Calculated properties

Q: What does PBE give for Ga4PAs2Sb (space group #38) (uniaxial strain ε = -1% along [010])?
A: The energy relative to the unstrained cell is 0.834 meV/atom and the uniaxial stress, positive in tension is -1.015 GPa.

Q: What does HSE06@PBE give for LaGaO3 (space group Pm-3m)?
A: The calculated smallest direct gap is 5.273 eV.
Measurements on LaGaO3 (Pnma) find a band gap of 4.4 eV.

Q: What does r2SCAN give for Al3NAs2 (space group #119)?
A: The bulk modulus is 101 GPa.

Task: estimate the LDA result for Fe2Pt3 (space group #166).
Answer: lattice constant a 2.714 Å, lattice constant c 31.60 Å, density 17.23 g/cm³, mean distance to the nearest neighbour 2.508 Å, shortest distance from Pt to its first shell of neighbours 2.580 Å and longest distance from Pt to its first shell of neighbours 2.826 Å

Task: estimate the PBEsol result for B2 MnNi (space group #221) (+2.4% biaxial strain parallel to (110), zero out-of-plane strain) (remark: not the ground state).
Answer: density of states within about 0.4 eV of the Fermi level 0.825 states/eV per atom and largest spin moment on one atom 3.434 μB

Q: What does PBEsol give for γ′-TiCo3 (-3% biaxial strain parallel to (110), zero out-of-plane strain)?
A: The density of states within about 0.2 eV of the Fermi level is 1.244 states/eV per atom, the mean Fermi velocity is 2.525 10⁵ m/s, the spin polarisation near the Fermi level is -8.08 %, the largest spin moment on one atom is 0.094 μB and the mean in-plane stress, positive in tension is -14.93 GPa.

Q: What does PET-OMat-S (machine-learned potential) give for samarium monotelluride (space group #194) (starting prototype: NiAs)?
A: The elastic Debye temperature is 187.6 K.
Measurements on SmTe (NaCl type, Fm-3m) find a Debye temperature of 151 K (298 K, diffraction, X-ray Debye-Waller factors).

Q: What does LDA give for a freestanding sheet of SnZnSeTe (remark: doubtful)?
A: The work function is 5.11 eV.

Q: What does MACE-MPA-0 (machine-learned potential) give for Pb2STe (space group #25) (under biaxial strain of +1.5% in the (100) plane)?
A: The volume is 33.2 Å³/atom.

Task: estimate the MACE-MPA-0 (machine-learned potential) result for Mg2HfZrO6 (space group P4/mmm).
Answer: formation energy -2.66 eV/atom

Q: What does MACE-MPA-0 (machine-learned potential) give for GaAlS3 (space group #148)?
A: The shear modulus (Hill average) is 22.69 GPa, the Young's modulus (Hill average) is 62.72 GPa, the elastic constant C11 is 148.0 GPa, the elastic constant C12 is 79.77 GPa, the elastic constant C13 is 48.41 GPa and the elastic constant C33 is 150.7 GPa.

Q: What does PBE give for HfNb2VC4 (space group R3m) (+1% biaxial strain in the (0001) plane, other dimensions held)?
A: The density of states within about 0.2 eV of the Fermi level is 0.433 states/eV per atom, the energy relative to the unstrained cell is 4.472 meV/atom and the mean in-plane stress, positive in tension is 6.453 GPa.

Q: What does GFN1-xTB (tight binding) give for ZB indium arsenide?
A: The bulk modulus is 52 GPa.
In the lab, InAs (F-43m) shows a bulk modulus of 59.1 GPa (300 K).

Task: estimate the rigid-ion Morse (force field) result for ZrTiO4 (space group I-4m2) (+3% uniaxial strain along [001], other dimensions held).
Answer: energy relative to the unstrained cell 8.527 meV/atom and uniaxial stress, positive in tension 6.903 GPa

Task: estimate the LDA result for SbAgO3 (space group #227).
Answer: formation energy -1.18 eV/atom

Task: estimate the PBEsol result for SrIn2P2 (space group #194) ([0001] axis strained by +3%, remaining dimensions unchanged).
Answer: mean distance to the nearest neighbour 2.725 Å, shortest distance from Sr to its first shell of neighbours 3.089 Å and longest distance from Sr to its first shell of neighbours 3.089 Å